Pd$_{3}$Ta(0001) surface (space group P6$_{3}$/mmc, hexagonal), film thickness 11.5 Å by HSE03 => calculated band gap 0.00 eV
ordered Sc$_{0.4}$In$_{0.4}$Ga$_{0.2}$N(010) surface (space group Immm, orthorhombic), film thickness 4.6 Å by BEEF-vdW (remark: doubtful: it includes the strain energy of another functional's geometry) => surface energy per unit area 0.79 J/m²
MgZn5Ge3O12 (space group P1) by DFT (r2SCAN) => ε$_{s}$ 7.5
monoclinic Pb3SSeTe (space group C2/m), (100) face, 6.5 Å film by r2SCAN+rVV10 => valence band maximum below the vacuum level 4.45 eV
ordered Hf$_{0.5}$Zr$_{0.25}$Ti$_{0.25}$Se$_{2}$ (space group P1, triclinic), $\mathrm{V_{Se}}$ (q = 0) center (site 8 of 8), 24-atom host supercell by r2SCAN+D3(BJ) => average nearest-neighbor outward relaxation at the defect site 0.255 Å, maximum host-atom displacement 0.322 Å
GaCdSbTe (space group R3m, rhombohedral), $\mathrm{Al_{Ga}}$ center, site fraction 1/7 by DFT-PBEsol => substitution energy E$_{sub}$ -0.06 eV
Sr6Zn5Al (space group Cmmm), Ba substituting for Sr (8-fold site), 8.33% Ba by DFT-PBEsol => a-axis lattice constant 5.431 Å, cell length b 16.29 Å, length of lattice vector c 7.755 Å, mean distance between the dopant and its 8 nearest neighbours 3.387 Å, ΔV/V (per-atom volumes) 1.056 %
Ga$_{2}$NiBa(10$\bar{1}$0) surface (space group R$\bar{3}$m, rhombohedral), film thickness 7.2 Å by hybrid DFT (HSE06) (remark: doubtful: it includes the strain energy of another functional's geometry) => surface energy per unit area 0.92 J/m²
SnInSb (space group P3m1, trigonal), $\mathrm{Zn_{In}}$ center, site fraction 1/9 by hybrid DFT (HSE06) => DOS near E$_{F}$ (about ±0.4 eV) 0.380 states/eV per atom
Mo$_{2}$V$_{3}$(11$\bar{2}$0) surface (space group R$\bar{3}$m, rhombohedral), film thickness 4.2 Å by hybrid DFT (HSE06) => DOS near E$_{F}$ (about ±0.2 eV) 1.144 states/eV per atom
KCuHfS3 (space group Cmcm) by hybrid DFT (HSE06) => calculated band gap 1.69 eV [measured: optical gap = 1.7 eV (roughly, at an unstated temperature, by diffuse reflectance, on a powder)]
YIn6GaN8 (space group P-42m), Pb substituting for In (site 3 of 3), 1 in 12 by DFT-PBEsol => substitution energy E$_{sub}$ 1.60 eV
RhIr$_{2}$Sc$_{4}$ (space group R$\bar{3}$m, rhombohedral) by OFR2 => DOS near E$_{F}$ (about ±0.2 eV) 0.588 states/eV per atom
Sc$_{5}$PS$_{4}$ (space group Immm, orthorhombic), $\mathrm{S_{i}}$ (q = 0) center, 30-atom supercell, elemental reference states by DFT (r2SCAN) => defect formation enthalpy ΔH$_{f}$ 2.88 eV
SnCd2HgS4 (space group I-4) by DFT-PBEsol => m$_{e}$* 0.35 mₑ
Ba8Cu3Au3Zn2 (space group Fmm2) by hybrid DFT (HSE06) => volume per atom 35.6 A^3/atom
Mg$_{2}$SrAs$_{2}$(11$\bar{2}$0) surface (space group P$\bar{3}$m1, trigonal), film thickness 8.8 Å by vdW-DF-cx => electron affinity 2.67 eV
Co$_{3}$MoTi$_{4}$(110) surface (space group P4/mmm, tetragonal), film thickness 4.3 Å by hybrid DFT (HSE06) (remark: doubtful) => DOS near E$_{F}$ (about ±0.2 eV) 0.537 states/eV per atom
ordered In$_{0.75}$Ga$_{0.25}$Te$_{0.75}$Se$_{0.25}$ (space group Pm, monoclinic) by r2SCAN+D3(BJ) => theoretical density 5.500 g/cm^3, mean NN distance 2.702 Å, a-axis lattice constant 7.230 Å, cell length b 4.185 Å, length of lattice vector c 17.65 Å, conventional unit cell angle β 98.00 °
Ge2BiSb3Te8 (space group Pm), sheet, 1 layer by rev-vdW-DF2 (remark: doubtful) => electron affinity 4.98 eV
SnRhY$_{2}$(010) surface (space group P2$_{1}$/m, monoclinic), film thickness 7.7 Å by DFT-PBEsol => calculated band gap 0.00 eV
RhSr$_{2}$BaO$_{5}$(010) surface (space group Immm, orthorhombic), film thickness 11.9 Å by DFT-PBEsol => total magnetic moment per atom 0.08 Bohr magnetons per atom
Ru$_{2}$WTa$_{3}$ (space group P4/mmm, tetragonal) by DFT-PBEsol => lowest optical phonon frequency at Γ (imaginary shown as negative) 81.44 cm-1
TaCu2Al (space group P4mm), (110) surface, 4.0 Å film by HISS (remark: doubtful: it includes the strain energy of another functional's geometry) => surface energy per unit area 1.93 J/m²